First-principles data

Task: estimate the r2SCAN meta-GGA result for the (010) surface of GaTi4SbO12 (Immm).
Answer: surface energy 1.06 J/m2

Q: What does r2SCAN meta-GGA give for the (150) surface plane of orthorhombic Au1 S2 Tl1 (Cmcm) (remark: perhaps lowered by a distortion)?
A: The surface energy is 0.16 J/m2.

Task: estimate the r2SCAN+rVV10 result for monoclinic Ga1 P4 Si2 Zn1 (P2<sub>1</sub>/m).
Answer: net moment 0.00 μB/atom

Task: estimate the r2SCAN meta-GGA result for orthorhombic Cu2 V1 Zn1 (Pmma).
Answer: volume 12.4 Å³/atom

Q: What does r2SCAN meta-GGA give for Li14Rh3Be2H11 (I4mm)?
A: The energy of formation is -0.41 eV/atom.

Task: estimate the DFT (PBEsol) result for orthorhombic Ba1 Cu1 Te3 Ti1 (Cmcm).
Answer: density 6.52 g/cm³, energy above competing phases 90 meV/atom and states at Fermi level 0.71 per eV per atom

Task: estimate the r2SCAN+rVV10 result for HfSbSiSe6 (P-1).
Answer: energy of formation -0.70 eV/atom

Task: estimate the r2SCAN+rVV10 result for cubic Ac1 Rb1 Te2 (Fm-3m).
Answer: density 6.71 g/cm³, energy above competing phases 199 meV/atom and cohesive energy 3.98 eV/atom

Task: estimate the LAK result for cubic P4 Si1 Sr4 (P-43n).
Answer: volume 27.2 Å³/atom

Task: estimate the r2SCAN+U result for rhombohedral Al2 O6 Ru1 V1 (R3).
Answer: largest atomic moment 1.51 μB, magnetisation 0.00 T and lead of parallel spins over the best other order -31 meV per magnetic atom

Q: What does r2SCAN meta-GGA give for orthorhombic Cr2 Ir3 Ti1 (Cmmm)?
A: The largest atomic moment is 2.67 μB, the magnetisation is 0.00 T, the size of the spin polarisation at Fermi level is 0.00 % and the lead of parallel spins over the best other order is -139 meV per magnetic atom.

Task: estimate the r2SCAN+U result for tetragonal Cu2 F8 Na1 Sc1 (P4/mcc).
Answer: volume 11.4 Å³/atom

Q: What does DFT (PBEsol) give for monoclinic Au7 Ni1 Pd3 (Cm) (remark: the magnetic order is undecided)?
A: The net moment is 0.03 μB/atom.

Q: What does r2SCAN+U give for monoclinic Fe9 O14 (P2<sub>1</sub>/c)?
A: The energy of formation is -1.62 eV/atom.

Q: What does DD-r2SCANH with spin-orbit coupling give for orthorhombic Ag3 O4 V1 (Pmn2<sub>1</sub>)?
A: The theoretical band gap is 2.72 eV.

Task: estimate the r2SCAN meta-GGA result for triclinic C2 Cr5 Se1 (P-1).
Answer: largest atomic moment 3.11 μB, magnetisation 0.00 T and size of the spin polarisation at Fermi level 0.00 %

Task: estimate the r2SCAN meta-GGA result for orthorhombic As1 Nb1 (Pnma).
Answer: theoretical band gap 0.00 eV
Experimentally, As1 Nb1 (I41md) has a band gap of 0 eV (metallic, no gap).

Task: estimate the r2SCAN meta-GGA result for rhombohedral In1 O4 Ru1 (R-3m).
Answer: volume 10.4 Å³/atom

Task: estimate the r2SCAN+rVV10 result for monoclinic Fe2 S5 Sb1 Sc1 (P2<sub>1</sub>/m).
Answer: density 3.57 g/cm³, energy above competing phases 79 meV/atom and cohesive energy 4.46 eV/atom

Task: estimate the r2SCAN meta-GGA result for monoclinic Al2 O5 Ta1 (P2<sub>1</sub>/c).
Answer: largest atomic moment 0.36 μB, magnetisation 0.00 T and lead of parallel spins over the best other order -4 meV per magnetic atom

Q: What does r2SCAN+rVV10 give for triclinic Bi1 La1 O10 Y4 (P-1) (nonmagnetic calculation)?
A: The volume is 14.5 Å³/atom.

Q: What does r2SCAN meta-GGA give for tetragonal Li4 O4 Ta1 (I4/m)?
A: The volume is 10.6 Å³/atom.

Q: What does r2SCAN meta-GGA give for tetragonal Mo11 Si5 (I422) (nonmagnetic calculation)?
A: The density is 8.46 g/cm³, the cohesive energy is 5.54 eV/atom and the states at Fermi level is 0.673 per eV per atom.

Q: What does r2SCAN meta-GGA give for monoclinic Ca2 Ta1 Te4 (P2/m)?
A: The energy of formation is -1.21 eV/atom.

Task: estimate the r2SCAN+U result for Mg19Al2V6O28 (R3).
Answer: bulk modulus 166 GPa

Task: estimate the r2SCAN+rVV10 result for CdTe (P42/mnm).
Answer: volume 36.5 Å³/atom
Measurements on CdTe (F-43m) find a volume of 34.01 Å³/atom (diffraction).

Q: What does r2SCAN meta-GGA give for hexagonal Fe11 Nb6 Zr2 (P-6m2)?
A: The energy of formation is -0.06 eV/atom.

Q: What does r2SCAN meta-GGA give for the (001) surface plane of tetragonal C4 Mn1 Nb4 (I4/m)?
A: The surface energy is 1.87 J/m2.

Q: What does r2SCAN+rVV10 give for orthorhombic Cr2 Si1 (Pmmn)?
A: The energy of formation is -0.16 eV/atom.

Task: estimate the r2SCAN+rVV10 result for FeGeTe3 (Cmc21) (no spin).
Answer: theoretical band gap 0.00 eV

Q: What does r2SCAN+rVV10 give for tetragonal Fe1 Hg2 Li1 Te4 (I-42m)?
A: The density is 6.40 g/cm³ and the cohesive energy is 2.53 eV/atom.

Q: What does r2SCAN meta-GGA give for triclinic B12 P1 Si8 (P-1) (nonmagnetic calculation)?
A: The density is 2.37 g/cm³ and the cohesive energy is 5.54 eV/atom.